## MoHfN₂ (112̄0) surface (space group P6̄m2), 7.4-Å-thick slab
PBE results
calculated band gap E_g: 0.0 eV

## Ge₄H, two-dimensional crystal
HSE06 results
calculated band gap E_g: 0.8 eV

## ZnCdSe₂ (112̄0) surface (space group R3m), 8.3-Å-thick slab
HSE06@PBE results
calculated band gap E_g: 2.4 eV
measured: bulk ZnCdSe2 (alloy, F-43m): band gap 2.1 eV (experimental value quoted from Adachi's 2009 compilation)

## hafnium zirconate (100) surface (space group P2₁), 10.1-Å-thick slab
PBEsol results
calculated band gap E_g: 3.4 eV